Benchmark for C6H7N3OS (P21/c)

Volume
- calculated, LDA: 9.632 Å³/atom
- calculated, r2SCAN+D3(BJ): 10.3 Å³/atom
- calculated, rVV10: 10.29 Å³/atom
- calculated, PET-OMAD-S+D3(BJ) (machine-learned potential): 10.09 Å³/atom
- calculated, r2SCAN+D3(BJ)-ATM: 10.41 Å³/atom
- calculated, HSE06+D3: 10.57 Å³/atom
- measured: 10.88 Å³/atom (293 K, diffraction)